Computed values

Calculations on TaNbC in P3m1 (P3m1 order with 30% unlike pairs) with PBE yield a volume of 14.0 Å³/atom. In experiments on MnCO3 (R-3c), the volume is 10.29 Å³/atom (295 K, diffraction). Calculations on rhodochrosite (manganese carbonate) (antiferromagnetic order between adjacent (10-10) planes) with PBE yield a volume of 10.6 Å³/atom. Calculations on ordered W0.5Mo0.5O3 in P4/nmm (under biaxial strain of +0.5% in the (110) plane) with PBE yield a volume of 14.5 Å³/atom. In the lab, BiOBr (P4/nmm) shows a volume of 20.64 Å³/atom (diffraction). With RPBE+D3, we obtain for tetragonal bismuth oxide bromide in P4/nmm a volume of 21.9 Å³/atom. With CHGNet 0.3.0+D3(BJ) (machine-learned potential), we obtain for HfSnSi2O8 in Pm a volume of 10.1 Å³/atom. With PET-OMat-S (machine-learned potential), we obtain for hexagonal nickel nitride a volume of 9.8 Å³/atom. Measurements on unstrained GeTe (Fm-3m) find a volume of 26.81 Å³/atom (diffraction). With SCAN, we obtain for alpha-germanium telluride in R3m (uniaxial strain ∥ [11-20]: +1.5%) a volume of 26.6 Å³/atom. With PBE, we obtain for Pb3HfTi2O9 in P4mm a volume of 14.3 Å³/atom. With PBE, we obtain for ordered Hf0.5Ti0.5O2 in P-4m2 a volume of 10.7 Å³/atom. With MACE-MPA-0 (machine-learned potential), we obtain for Co4HfZrSi4 in C2/m a volume of 13.5 Å³/atom. Experimentally, ZnTe (P63mc) has a volume of 27.59 Å³/atom (diffraction). Calculations on wurtzite zinc telluride in P6_3mc with PBEsol yield a volume of 27.8 Å³/atom. With LDA, we obtain for Ca2ScVO6 in I4/m a volume of 10.9 Å³/atom.